First-principles data

compound	symmetry	system	theory	remark	result	experimental value
Cr4CN3	Cmmm	-	SevenNet-0 (machine-learned potential)	doubtful: it relaxed to a cell whose proportions differ from the given one's by over 8%	formation energy -0.37 eV per atom	-
Co2TiAg	Pmm2	-	PBEsol	-	density 8.654 g/cm³; lattice constant a 2.748 Å; lattice constant c 4.795 Å; mean distance from the Ti site to its 12 nearest neighbours 2.627 Å	-
Mg3Si2GeP6	P31m	-	MACE-MPA-0 (machine-learned potential)	-	shear modulus (Hill average) 15.76 GPa; Young's modulus (Hill average) 43.00 GPa; elastic constant C11 63.80 GPa; elastic constant C12 44.11 GPa; elastic constant C13 36.18 GPa; elastic constant C33 130.6 GPa	-
Ti2Ru3Al3	P-4m2	-	PBE	-	volume 14.6 Å³ per atom	-
Ca2InTaO6	I4/m	-	PBEsol	doubtful	hole mass (harmonic mean over directions) 4.427 m_e	-
Ir (iridium)	P6_3/mmc	-	PBEsol	-	density 22.62 g/cm³; mean distance to the nearest neighbour 2.712 Å; lattice constant a 2.713 Å; lattice constant c 8.853 Å; mean distance from the Ir site to its 12 nearest neighbours 2.713 Å	Ir (fcc, Fm-3m): density = 22.42 g/cm³ (293 K)
V2InC	P6_3/mmc	+3% biaxial strain in the (0001) plane	PBEsol	-	density of states within about 0.2 eV of the Fermi level 0.783 states/eV per atom; energy relative to the unstrained cell 20.56 meV/atom; mean in-plane stress, positive in tension 6.870 GPa	-
V2RhO5	Cmcm	-	PBE+U	-	largest spin moment on one atom 1.720 μB	-
zincblende cadmium sulphide	F-43m	-	GW (G0W0@LDA)	-	calculated band gap 2.00 eV	band gap = 2.4 eV (zincblende, 300 K, direct)
MnTe (manganese(II) telluride)	Fm-3m	-	CHGNet 0.3.0 (machine-learned potential)	not the ground state; without LO-TO splitting	highest zone-center phonon frequency 66 cm⁻¹	MnTe (F-43m): highest zone-centre phonon = 190 cm⁻¹ (film, 17 K, Raman scattering)
Ta3WVC5	Imm2	+1% biaxial strain in the (001) plane	MACE-MPA-0 (machine-learned potential)	-	energy relative to the unstrained cell 4.064 meV/atom; mean in-plane stress, positive in tension 6.025 GPa	-
TaWC2	R-3m	+2.4% uniaxial strain along [0001]	PET-OMat-S (machine-learned potential)	-	volume 10.9 Å³ per atom	-
Ba2ZrTiO6	Fm-3m	-	SCAN	-	formation energy -3.59 eV per atom	-
rocksalt indium(III) nitride	-	-	revTPSS	-	volume 12.8 Å³ per atom	InN (P63mc): volume = 15.39 Å³/atom (diffraction)
RbCdBr3 (rubidium cadmium bromide)	Pm-3m	-	WC	-	hole mass (harmonic mean over directions) 0.474 m_e	-
Bi2Te2Se	-	isolated sheet, +0.8% biaxial strain in its plane	r²SCAN+D3(BJ)	-	energy relative to the unstrained cell 0.772 meV/atom; mean in-plane stress, positive in tension 0.649 N/m	-
LuAgNF	R3m	-	HSE06@PBE	-	calculated band gap 1.72 eV	-
cubic strontium stannate	Pm-3m	-	HSE06	-	calculated band gap 2.77 eV	SrSnO3 (Pnma): optical gap = 4.1 eV (roughly, an indirect gap, at an unstated temperature)
In2Ga2SSe3	P3m1	+1% biaxial strain in the (0001) plane	MACE-MPA-0+D3(BJ) (machine-learned potential)	-	volume 27.1 Å³ per atom	-
SbSn2	P2	-	PBE+D3	-	volume 28.9 Å³ per atom	-
Mg2SSe	P-4m2	-	PBEsol	-	lowest optical phonon at the zone centre (negative if imaginary) 96.79 cm⁻¹; mean electronic relative permittivity 4.463; long-wavelength refractive index (mean over directions) 2.113; birefringence (extraordinary less ordinary index) 0.002	-
B2NAs	Pm	+1.5% shear strain between [001] and [010]	PBEsol	-	density of states within about 0.4 eV of the Fermi level 0.139 states/eV per atom; energy relative to the unstrained cell 1.025 meV/atom; shear stress 2.163 GPa	-
CuRh2Se4	Fd-3m	-1.6% biaxial strain in the (001) plane	MACE-MPA-0 (machine-learned potential)	-	volume 19.9 Å³ per atom	-
CaMgSi (calcium magnesium silicide)	Pnma	-0.75% biaxial strain in the (001) plane	PBEsol	-	energy relative to the unstrained cell 0.956 meV/atom; mean in-plane stress, positive in tension -0.887 GPa	-